SevenNet-0 (machine-learned potential) run on NNi2 in Pnnm, #58 (remark: doubtful: it relaxed to a cell whose proportions differ from the given one's by over 8%) finished: shear modulus (Hill average) = 24.85 GPa, Young's modulus (Hill average) = 71.79 GPa, highest zone-centre vibration of the computed cell = 443.2 cm⁻¹, Poisson's ratio (Hill average) = 0.445, longitudinal speed of sound in a polycrystal = 5.686 km/s, transverse speed of sound in a polycrystal = 1.793 km/s
MACE-MPA-0 (machine-learned potential) run on cubic perovskite NbO3Sr in Pm-3m, #221 finished: volume = 13.6 Å³/atom; vs measured: NbO3Sr (Pnma): volume 13.07 Å³/atom (diffraction)
DFT (r2SCAN) run on Zn4S2TeSe in I-4, 1 + 1 superlattice finished: energy of formation = -0.81 eV/atom
r2SCAN-L run on AuNiO2 in R-3m, #166 finished: net moment = 0.25 μB/atom
SevenNet-0 (machine-learned potential) run on Mo2NiPt in Pmm2, #25, 1 + 1 superlattice finished: energy of formation = -0.25 eV/atom
PET-OMat-S (machine-learned potential) run on FeTa2V in P4/mmm, #123 finished: volume = 15.0 Å³/atom
PET-OMAD-S (machine-learned potential) run on YSiGe in P6/mmm, 3 + 3 superlattice finished: volume = 19.8 Å³/atom
HSEsol run on RbGaS2 in Ama2 finished: calculated band gap = 3.92 eV
DFT (PBEsol) run on CoCr3Nb2 in R-3m, #166 finished: density of states within about 0.4 eV of the Fermi level = 1.352 states/eV per atom
DFT (PBEsol) run on BeCa2H2MgSb2 in P3m1, #156, 1 + 1 superlattice finished: volume = 19.1 Å³/atom
r2SCAN+D3(BJ) run on SeTe3TiZr in Pm, #6 finished: lattice constant a = 6.570 Å, lattice constant b = 3.819 Å, lattice constant c = 6.630 Å, density = 5.997 g/cm³, mean distance to the nearest neighbour = 2.698 Å, β of the conventional cell = 90.01 °
DFT (r2SCAN) run on PtSi2Zr in Cmcm, #63 finished: lattice constant a = 3.761 Å, lattice constant b = 17.84 Å, lattice constant c = 3.916 Å, density = 8.656 g/cm³, mean distance to the nearest neighbour = 2.479 Å, mean distance from Zr to its 10 nearest neighbours = 2.944 Å
r2SCAN+SOC run on MgHfZrIn in Pmmm, 2 + 2 superlattice (remark: doubtful: it includes the strain energy of another functional's geometry) finished: energy of formation = -0.18 eV/atom
r2SCAN+rVV10 run on CoSe, freestanding sheet, two layers, turned 180°, Se over Se finished: lattice constant a = 3.679 Å, mean distance to the nearest neighbour = 2.261 Å, height between the outermost atoms = 9.457 Å, spacing of the two layers' centres = 6.397 Å
DFT (PBEsol) run on RbScSe2 in R3m, #160 finished: energy of formation = -1.60 eV/atom
DFT (r2SCAN) run on Mo2Nb3TaTi in R3m, #160, 1 + 1 superlattice finished: density of states within about 0.4 eV of the Fermi level = 1.032 states/eV per atom
r2SCAN+D4 run on Rb2Al2BiAsH2 in Pm, 3 + 3 superlattice (remark: doubtful: it includes the strain energy of another functional's geometry) finished: energy of formation = -0.43 eV/atom
PET-OMat-S (machine-learned potential) run on AlGaMg2Pt2 in P-6m2, #187, 1 + 1 superlattice finished: energy of formation = -0.74 eV/atom
DFT (r2SCAN) run on VPd2 in Immm finished: bulk modulus = 213 GPa
SevenNet-l3i5 (machine-learned potential) run on Cu3FeS4 in P-43m finished: Poisson's ratio (Hill average) = 0.348, longitudinal speed of sound in a polycrystal = 3.471 km/s, transverse speed of sound in a polycrystal = 1.676 km/s, elastic Debye temperature = 209.5 K
DFT (PBEsol) run on NbTi3 in Pmmn, #59 finished: calculated band gap = 0.00 eV; vs measured: NbTi3 (phase not stated): band gap 0 eV (a metal, no gap)
r2SCAN+rVV10 run on BaSrNi2Zn2Ge4 in C222 finished: energy of formation = -0.43 eV/atom
DFT-LDA run on BiCdSbZn2 in P3m1, #156, 1 + 1 superlattice finished: density of states within about 0.4 eV of the Fermi level = 0.328 states/eV per atom
hybrid DFT (HSE06) run on C2CsN2Rb in Pc, #7, 2 + 2 superlattice finished: energy of formation = -0.28 eV/atom
TM run on Cd4SSeTe2 in I-4, #82 finished: calculated band gap = 0.84 eV
DFT (r2SCAN) run on Mg4Y6AlZn in P2/c, 2 + 2 superlattice finished: density of states within about 0.4 eV of the Fermi level = 0.830 states/eV per atom
hybrid DFT (HSE06) run on AuPd2Zn in P4/mmm, #123 finished: energy of formation = -0.46 eV/atom
PET-OMat-S (machine-learned potential) run on Cs2NiRhS4 in P2/c, 2 + 2 superlattice finished: shear modulus (Hill average) = 23.86 GPa, Young's modulus (Hill average) = 62.67 GPa, Poisson's ratio (Hill average) = 0.314, longitudinal speed of sound in a polycrystal = 4.139 km/s, transverse speed of sound in a polycrystal = 2.157 km/s, elastic Debye temperature = 254.6 K
DFT (PBEsol) run on CoMoRu in P63/mmc, #194 finished: volume = 12.8 Å³/atom
MACE-MPA-0 (machine-learned potential) run on L12 Ni3Si finished: volume = 10.8 Å³/atom
DFT (r2SCAN) run on BaHOBr in P63mc finished: volume = 23.7 Å³/atom
DFT (PBEsol) run on MnSnNi6 in P4/mmm, 1 + 1 superlattice finished: volume = 11.6 Å³/atom